First-principles data

magnesium indium oxide (MgIn3O) (Pm-3m) / MACE-MPA-0 (machine-learned potential) / lowest q = 0 optical phonon frequency ν_opt (minus sign if imaginary) 54.47 1/cm
NaAg4Br5 (I4/mmm), +1.6% biaxial strain in the (001) plane / GFN1-xTB (tight binding) / lowest q = 0 optical phonon frequency ν_opt (minus sign if imaginary) 12.35 1/cm
ordered AlAs0.75Sb0.25 (R3m) / DFT-LDA / lowest q = 0 optical phonon frequency ν_opt (minus sign if imaginary) 49.21 1/cm
Co3Rh (Pm-3m) / hybrid DFT (HSE06) / lowest q = 0 optical phonon frequency ν_opt (minus sign if imaginary) 174.8 1/cm
Ga4C3 (R-3m), -1.6% biaxial strain in the (0001) plane / PET-OMat-S (machine-learned potential) / lowest q = 0 optical phonon frequency ν_opt (minus sign if imaginary) 92.19 1/cm
lanthanum sulfide (LaS2) (C2/m) / DFT (PBEsol) / lowest q = 0 optical phonon frequency ν_opt (minus sign if imaginary) 70.53 1/cm / average electronic part of the relative permittivity 7.608 / polarization-averaged long-wavelength refractive index 2.758
Ta-W-Mo compound TaW3Mo4 (Pmmm), -0.75% equibiaxial strain in (100) / EAM (force field) / lowest q = 0 optical phonon frequency ν_opt (minus sign if imaginary) 96.24 1/cm
Ti-Ni-Cu-Al compound TiNiCuAl (F-43m) / EAM (force field) / lowest q = 0 optical phonon frequency ν_opt (minus sign if imaginary) 161.8 1/cm
scandium sulfide (Sc2S) (P-3m1) / PET-MAD-S 1.6 (machine-learned potential) / lowest q = 0 optical phonon frequency ν_opt (minus sign if imaginary) 131.4 1/cm
BaBiBO4 (C2/m) / DFT (r2SCAN) / lowest q = 0 optical phonon frequency ν_opt (minus sign if imaginary) 47.53 1/cm / average electronic part of the relative permittivity 3.812 / polarization-averaged long-wavelength refractive index 1.952
B19 TiPt (Pmma), +3% uniaxial strain along [001] / hybrid DFT (HSE06) / lowest q = 0 optical phonon frequency ν_opt (minus sign if imaginary) 69.44 1/cm
Zn3SSeTe (Cm), +1.12% [001]/[010] shear strain / DFT (r2SCAN) / lowest q = 0 optical phonon frequency ν_opt (minus sign if imaginary) 63.26 1/cm / average electronic part of the relative permittivity 6.636 / polarization-averaged long-wavelength refractive index 2.576
h-BN (P63/mmc), at 8 GPa / rev-vdW-DF2 / lowest q = 0 optical phonon frequency ν_opt (minus sign if imaginary) 88.48 1/cm / average lattice thermal conductivity at 300 K 351.4 W/(m·K) / κ_L (⊥ c, 300 K) 508.9 W/(m·K) / κ_L along the c axis at 300 K 36.43 W/(m·K) / average lattice thermal conductivity of the isotopically pure crystal at 300 K 408.4 W/(m·K); vs observed: BN (P63/mmc) at ambient pressure: thermal conductivity 420 W/(m K) (in the basal plane, 295 K, time-domain thermoreflectance); BN (hexagonal, P63/mmc) at ambient pressure: thermal conductivity 25.1 W/(m K) (ceramic), thermal conductivity 1.7 W/(m K) (polycrystal, along c, 298 K, pyrolytic BN, textured)
Li-Sc-Au-In compound LiScAuIn (F-43m) / PET-OMat-S (machine-learned potential) / lowest q = 0 optical phonon frequency ν_opt (minus sign if imaginary) 125.2 1/cm / average lattice thermal conductivity at 300 K 4.385 W/(m·K) / average lattice thermal conductivity of the isotopically pure crystal at 300 K 4.427 W/(m·K)
K2O (P42/mnm) / PET-MAD-S 1.6 (machine-learned potential) / lowest q = 0 optical phonon frequency ν_opt (minus sign if imaginary) -49.50 1/cm
ordered BeHg2Se2.5Te0.5 (P3m1) / DFT (PBEsol) / lowest q = 0 optical phonon frequency ν_opt (minus sign if imaginary) 15.28 1/cm
Pt-Ir-Al compound PtIrAl2 (I-4m2) / DFT (PBEsol) / lowest q = 0 optical phonon frequency ν_opt (minus sign if imaginary) 101.7 1/cm
PF3 (Ama2) / BEEF-vdW / lowest q = 0 optical phonon frequency ν_opt (minus sign if imaginary) 41.55 1/cm
strontium zinc gallium silicide (SrZn2GaSi) (I4mm) / hybrid DFT (HSE06) / lowest q = 0 optical phonon frequency ν_opt (minus sign if imaginary) 88.20 1/cm
SP2O6F2 (P-3) / HSE06+D3 / lowest q = 0 optical phonon frequency ν_opt (minus sign if imaginary) -309.1 1/cm
potassium zinc antimonide (K4ZnSb2) (R-3m), +2% equibiaxial strain in (10-10) / DFT (PBEsol) / lowest q = 0 optical phonon frequency ν_opt (minus sign if imaginary) 26.80 1/cm
vanadium ruthenium oxide (VRuO4) (Cmmm), cell parameters taken from TaRuO4 / hybrid DFT (HSE06) / lowest q = 0 optical phonon frequency ν_opt (minus sign if imaginary) -272.5 1/cm
Rb2SrMgBi2 (P-4m2) / DFT (PBEsol) / lowest q = 0 optical phonon frequency ν_opt (minus sign if imaginary) 44.62 1/cm
Ba-Zn-Ga-Al compound BaZnGa2Al (I-4m2) / DFT (r2SCAN) / lowest q = 0 optical phonon frequency ν_opt (minus sign if imaginary) 74.81 1/cm
PbAl2Si2O8 (P-3) / MACE-MPA-0 (machine-learned potential) / lowest q = 0 optical phonon frequency ν_opt (minus sign if imaginary) 56.92 1/cm
gold germanide (Au3Ge) (Pm-3m) / vdW-DF3-opt2 / lowest q = 0 optical phonon frequency ν_opt (minus sign if imaginary) 48.58 1/cm
HfGeSe4 (I41/a), +2.4% uniaxial strain along [100] / DFT (r2SCAN) / lowest q = 0 optical phonon frequency ν_opt (minus sign if imaginary) 53.73 1/cm
NiAs-type BaO (P63/mmc), uniaxially strained by -2.4% along [1-100] / WC / lowest q = 0 optical phonon frequency ν_opt (minus sign if imaginary) 85.16 1/cm
ordered Mg0.5Zn0.5S0.75Se0.25 (P3m1) / DFT (PBEsol) / lowest q = 0 optical phonon frequency ν_opt (minus sign if imaginary) 39.83 1/cm
ordered In2P0.5Sb0.5Bi (P-4m2) / hybrid DFT (HSE06) / lowest q = 0 optical phonon frequency ν_opt (minus sign if imaginary) 29.62 1/cm
CGe2Si5 (P3m1), +1.5% [11-20]/[1-100] shear strain / DFT (r2SCAN) / lowest q = 0 optical phonon frequency ν_opt (minus sign if imaginary) 77.38 1/cm
ordered In0.25Ga0.25Al0.5P (I-4) / DFT (r2SCAN) / lowest q = 0 optical phonon frequency ν_opt (minus sign if imaginary) 100.6 1/cm / average lattice thermal conductivity at 300 K 28.65 W/(m·K) / κ_L (⊥ c, 300 K) 29.41 W/(m·K) / κ_L along the c axis at 300 K 27.13 W/(m·K) / average lattice thermal conductivity of the isotopically pure crystal at 300 K 28.95 W/(m·K)